First-principles data

Calculations on a neutral C self-interstitial in HfTa2C2 (Immm) (35-atom cell, μ_i = μ_i(pure element)) with rev-vdW-DF2 (remark: doubtful: it includes the strain energy of another functional's geometry) yield a formation energy of -1.61 eV.
With MACE-MPA-0 (machine-learned potential), we obtain for HgZn2Te3 (Cc) a shear modulus (Hill average) of 17.45 GPa, a Young's modulus (Hill average) of 45.79 GPa, a Poisson's ratio (Hill average) of 0.312, a longitudinal speed of sound in a polycrystal of 3.218 km/s, a transverse speed of sound in a polycrystal of 1.682 km/s and an elastic Debye temperature of 176.4 K.
Calculations on the (110) surface of La3Ag2Al4 (C2/m) (8.5 Å film) with DFT-PBEsol yield a work function of 3.36 eV.
With r2SCAN+SOC, we obtain for S at the Te position in Sc6CrTe2 (P-62m) (substitution level 1/6) (remark: doubtful: it includes the strain energy of another functional's geometry) a substitution energy of -0.51 eV.
With r2SCAN+D3(BJ), we obtain for a neutral Hf vacancy (site 1 of 2) in Hf2Ta2SSe7 (P3m1) (36-atom cell, μ_i = μ_i(pure element)) a formation energy of 7.35 eV.
With DFT-r2SCAN, we obtain for Rb2K2AuBr2Cl (P2/m) a formation energy of -1.65 eV per atom.
Calculations on a (110)-oriented surface of K2OsBr6 (C2/m) (11.7 Å slab) with optPBE-vdW yield a magnetic moment of 0.22 μB per atom.
With AM05, we obtain for a neutral Ag vacancy in AgCu2I4 (I-4) (35-atom cell) a density of states within about 0.4 eV of the Fermi level of 0.876 states/eV per atom.
With SCAN+rVV10, we obtain for a two-dimensional crystal of VSe2 (P-6m2) (4-layer slab) a magnetic moment of 0.33 μB per atom.
With DFT-HSE06, we obtain for a two-dimensional crystal of Pd2Se3 an ionization energy of 5.54 eV.
With DFT-HSE06, we obtain for the (11-20) surface of NaLiZnTe2 (P3m1) (6.6 Å film) a mean distance to the nearest neighbour of 2.723 Å, a distance between the film's outermost nuclei of 4.887 Å and a shortest distance between two atoms of 2.547 Å.
With SG4, we obtain for the (100) surface of Ag2TeS (Cmc21) (4.4 Å film) an electron affinity of 3.59 eV.
Calculations on W at the As position in Sb2AsS2 (C2/m) (substitution level 1/6) with r2SCAN+D3(BJ) yield a substitution energy of 3.59 eV.
Experimentally, GaS (3-layer polytype, R-3m) has a band gap of 2.55 eV (film, room-temperature photoluminescence). Calculations on Mo at the S position in GaS (R-3m) (substitution level 1/14) with DFT-HSE06 (remark: doubtful: the run may have ended in a false, metastable or unconverged electronic or spin state) yield a theoretical widest gap near the Fermi level of 1.341 eV and a theoretical gap between filled and empty levels of 0.000 eV.
Calculations on Sb substituting for As (next to 1 As and 3 Pd) in IrPd3As8 (R-3) (1 in 16) with r2SCAN+rVV10+SOC yield a density of states within about 0.4 eV of the Fermi level of 0.315 states/eV per atom.
With r2SCAN+rVV10, we obtain for Ca3LaNi8 (R3m) a density of states within about 0.4 eV of the Fermi level of 0.757 states/eV per atom.
With DFT-HSE06, we obtain for In7GeN6As2 (P1) (intermediate defect pair) (remark: doubtful) a density of states within about 0.4 eV of the Fermi level of 0.123 states/eV per atom.
Calculations on a (110)-oriented surface of Sc4PdGa3 (P4/mmm) (9.4 Å slab) with DFT-r2SCAN yield a density of states within about 0.2 eV of the Fermi level of 0.720 states/eV per atom.
Calculations on Ag2CuSnSe4 (I-4) with GAM (remark: doubtful: it includes the strain energy of another functional's geometry) yield a formation energy of -0.11 eV per atom.
Calculations on a neutral Rb vacancy (site 2 of 3) in Rb3KCu2P2 (Pm) (32-atom cell) with DFT-PBEsol (remark: doubtful) yield a net spin moment of the cell of 0.227 μB and a largest spin moment on one atom of 0.027 μB.
Calculations on Au at the Pd position in RhPd3As8 (R-3) (substitution level 1/6) with r2SCAN+D3(BJ)-ATM+SOC yield a density of states within about 0.4 eV of the Fermi level of 0.259 states/eV per atom.
With DFT-PBEsol, we obtain for a (100)-oriented surface of SrCaTi2O6 (I-42m) (10.8 Å slab) an ionization energy of 6.33 eV.
As measured, BaTiO3 (perovskite, P4mm) has a band gap of 3.22 eV. Calculations on BaTiO3 (C2221) with r2SCAN+D3(BJ) yield a theoretical widest gap near the Fermi level of 2.466 eV and a theoretical gap between filled and empty levels of 2.466 eV.
With DFT-PBEsol, we obtain for SrMg2H6 (P-31m) a shear modulus (Hill average) of 20.86 GPa, a Young's modulus (Hill average) of 52.99 GPa, an elastic constant C11 of 76.34 GPa, an elastic constant C12 of 26.09 GPa and an elastic constant C13 of 22.96 GPa.
With DFT-PBEsol, we obtain for Au at the Ag position in SrAgO2 (P4/mmm) (substitution level 1/8) a substitution energy of -0.01 eV.
With DFT-PBEsol, we obtain for the (101) surface of CaNi2Cu4 (I4/mmm) (7.6 Å film) a density of states within about 0.2 eV of the Fermi level of 0.614 states/eV per atom.
Calculations on Rh5Zn4Si (P4/mmm) with DFT-PBEsol yield a lowest optical phonon at the zone centre (negative if imaginary) of 60.79 cm⁻¹.
With PBEsol+SOC, we obtain for a (010)-oriented surface of Sr2GdO4 (Pbam) (5.0 Å slab) a theoretical band gap of 0.00 eV.
Calculations on a (11-20)-oriented surface of Sc2AsTe (R-3m) (13.8 Å slab) with DFT-r2SCAN yield a density of states within about 0.2 eV of the Fermi level of 0.517 states/eV per atom.
Calculations on neutral C at an interstitial site in TaNi (P4/mmm) (Ni-rich case, periodic cell with 32 atoms) with PET-OMat-S (machine-learned potential) yield a formation energy of 0.72 eV.
Calculations on Sb at the vanadium position (next to 3 S and 3 Se) in V2Pt2S3Se5 (P1) (substitution level 1/4) with r2SCAN+rVV10 yield a lattice constant a of 3.605 Å, a lattice constant b of 6.048 Å, a lattice constant c of 12.19 Å, a mean distance from the doped site to its 6 nearest neighbours of 2.566 Å and a change in volume per atom of 5.172 %.
Calculations on RuNi2Al3 (P4/mmm) with DFT-PBEsol yield an elastic constant C33 of 323.8 GPa, an elastic constant C44 of 116.8 GPa, a Poisson's ratio (Hill average) of 0.270, a longitudinal speed of sound in a polycrystal of 6.877 km/s, a transverse speed of sound in a polycrystal of 3.860 km/s and an elastic Debye temperature of 554.4 K.